| Compound | Symmetry | experiment | Theory | Result |
|---|---|---|---|---|
| KInSe2 | Fdd2 | KInSe2 (C2/c): band gap = 2.71 eV (film, UV/visible spectroscopy) | HSE06 | calculated E<sub>g</sub> (direct) 2.41 eV; mass density 3.92 g/cm^3 |
| Sb<sub>2</sub>SeS<sub>2</sub> | #62 | Sb2SeS2 (alloy, Pnma): band gap = 1.42 eV (film, optical transmission) | HSE06 | calculated E<sub>g</sub> (direct) 0.84 eV |
| AgAlSiO4 | R3c | - | PBE0 | calculated E<sub>g</sub> (direct) 4.98 eV; bandgap calculated with spin–orbit coupling (SOC) 4.91 eV; mass density 2.95 g/cm^3; energy above the convex hull of competing phases 10 meV/atom |
| cubic LiRb2SbCl6 | Fm-3m, cubic | - | HSE06 | calculated E<sub>g</sub> (direct) 4.17 eV; bandgap calculated with spin–orbit coupling (SOC) 3.54 eV |
| PbNiF<sub>6</sub> | #148 | - | HSE06 | calculated E<sub>g</sub> (direct) 2.93 eV |
| Ca<sub>3</sub>PN | #221 | - | HSE06 | calculated E<sub>g</sub> (direct) 1.61 eV |
| Ag2HfTeO6 | R3 | - | HSE06 | calculated E<sub>g</sub> (direct) 2.40 eV |
| BaMgH<sub>4</sub> | #63 | - | HSE06 | calculated E<sub>g</sub> (direct) 3.60 eV |
| ScI<sub>2</sub>Cl | #12 | - | HSE06 | calculated E<sub>g</sub> (direct) 3.07 eV |
| Ag<sub>2</sub>HgSiTe<sub>4</sub> | #82 | - | HSE06 | calculated E<sub>g</sub> (direct) 1.12 eV |
| La<sub>3</sub>SnO<sub>6</sub> | #148 | - | HSE06 | calculated E<sub>g</sub> (direct) 3.45 eV; mass density 6.02 g/cm^3; energy above the convex hull of competing phases 97 meV/atom |
| BaLaZnRuO<sub>6</sub> | #1 | - | HSE06 | calculated E<sub>g</sub> (direct) 2.68 eV |
| clinocervantite (SbO<sub>2</sub>) | - | SbO2 (phase not stated): density = 6.64 g/cm³ (artificial, from specific gravity); SbO2 (Pna21): band gap = 3.26 eV (powder, UV-vis absorption at room temperature) | r2SCANh | calculated E<sub>g</sub> (direct) 3.67 eV; mass density 6.67 g/cm^3; energy above the convex hull of competing phases -85 meV/atom |
| Li2Mg3Si2 | R3m | - | HSE06 | calculated E<sub>g</sub> (direct) 1.16 eV |
| Sr<sub>4</sub>NiTaO<sub>8</sub> | #65 | - | r2SCAN+U | calculated E<sub>g</sub> (direct) 0.74 eV |
| SrLa<sub>2</sub>Al<sub>2</sub>O<sub>7</sub> | #65 | - | HSE06 | calculated E<sub>g</sub> (direct) 4.68 eV |
| CaCrF5 | C2/c | - | r2SCAN+U | calculated E<sub>g</sub> (direct) 3.37 eV |
| Na2SO4 | Pnma | - | HSE06 | calculated E<sub>g</sub> (direct) 7.22 eV |
| BaGe2O5 | Cmce | - | HSE06 | calculated E<sub>g</sub> (direct) 3.98 eV |
| corundum-type In<sub>2</sub>O<sub>3</sub> | - | In2O3 (cubic, Ia-3): band gap = 2.8 eV | HSE06 | calculated E<sub>g</sub> (direct) 2.80 eV |
| CuPS<sub>3</sub> | #136 | band gap = 2.2 eV (298 K, UV-vis diffuse reflectance) | HSE06 | calculated E<sub>g</sub> (direct) 2.35 eV |
| K<sub>4</sub>MnF<sub>6</sub> | #167 | - | r2SCAN+U | calculated E<sub>g</sub> (direct) 3.93 eV |
| Bi<sub>2</sub>GeTe<sub>4</sub> | #166 | band gap = 0.18 eV | optB86b-vdW | calculated E<sub>g</sub> (direct) 0.52 eV |
| NaTl3F6 | Fm-3m | - | HSE06 | calculated E<sub>g</sub> (direct) 4.87 eV |